LDA gives VPtS₄ (P2/m) an average volume per atom of 16.8 Å^3/atom.
EAM (force field) predicts that D022 titanium trialuminide (remark: doubtful: it relaxed to a cell whose proportions differ from the given one's by over 8%) has an energy per atom referenced to the C2/m structure of -89.71 meV/atom.
As measured, unstrained Mn3Ge (D0_22, I4/mmm) has a saturation moment per atom of 0.23 μB (298 K, composition Mn3.4Ge). revPBE gives Mn₃Ge (Pm3̄m) (lattice parameters set to Ni₃Ge values) a net magnetization of 1.29 μB/atom.
PBEsol predicts that CrTi₄NbN₆ (P3̄m1) (-0.5% uniaxial strain parallel to [0001]) has an average volume per atom of 9.3 Å^3/atom.
Measurements on HfO2 (P21/c) find a volume of 11.53 Å³/atom (diffraction). revPBE predicts that HfO₂ (hafnium dioxide) (Pbcn) has an average volume per atom of 12.6 Å^3/atom.
MACE-MPA-0 (machine-learned potential) gives Ba₃Ru₂O₇ (I4/mmm) (+1% uniaxial strain parallel to [001]) a strain energy per atom of 0.554 meV/atom and a longitudinal stress in uniaxial tension (+) or compression (−) of 1.174 GPa.
PET-OMAD-S (machine-learned potential) gives ScZnInC₂ (P4̄m2) a formation enthalpy of 0.52 eV per atom.
PET-OMAD-S (machine-learned potential) predicts that TaN (tantalum(III) nitride) (P6₃/mmc) has a lowest zone-centre optic mode frequency (negative when imaginary) of 134.2 cm^-1.